Simulation summary

SrCa₂Se₃ [#164]
functional: HSE
calculated band gap: 3.0 eV

Cs₂NaP [#194]
functional: r²SCAN
calculated band gap: 0.7 eV

scheelite LuVO₄
functional: WC
calculated band gap: 2.5 eV
experiment: LuVO4 (I41/amd): optical gap 3.76 eV (at an unstated temperature, by optical absorption, on a single crystal)

WFe₃Si₂ [#123]
functional: SCAN
calculated band gap: 0.0 eV

RbNa₂Sc₃S₆ [#8], in the unit cell of RbNa₂Sc₃Se₆
functional: r²SCAN
remark: doubtful: a control may not isolate what it is meant to, or may not be quite as described
calculated band gap: 2.4 eV

Ti₂Co [#139], under 2 GPa pressure
functional: HSE
calculated band gap: 0.0 eV
experiment: Ti2Co (Fd-3m) at ambient pressure: band gap 0 eV (a metal, no gap)

MgCd₂O₃ [#164]
functional: r²SCAN
calculated band gap: 1.2 eV

ordered CdS₀.₆Te₀.₄ [#119]
functional: LDA
calculated band gap: 0.2 eV
experiment: CdS0.6Te0.4 (alloy): optical gap 1.54 eV (film, direct allowed transition, Tauc plot)

YScGa₂O₄Se₂ [#107]
functional: HISS
calculated band gap: 2.5 eV

Mo3CuAl4 [P4/mmm]
functional: LDA
calculated band gap: 0.0 eV

ZnS [#186], under 5 GPa pressure
functional: LDA
calculated band gap: 2.1 eV
experiment: ZnS (sphalerite, F-43m) at ambient pressure: band gap 3.6 eV (at Γ)

SnZnSe2 [R3m], at 4 GPa
functional: r2SCAN0
calculated band gap: 1.3 eV

Sr₂CuO₂Se [#123]
functional: OFR2
calculated band gap: 0.0 eV

Mo3Rh2Co [P-6m2]
functional: r²SCAN
calculated band gap: 0.0 eV

PtAu [#194]
functional: HSE
calculated band gap: 0.0 eV
experiment: Au0.5Pt0.5 (alloy): band gap 0 eV (metallic, no gap)

NbTi₂InB [#123]
functional: HISS
calculated band gap: 0.0 eV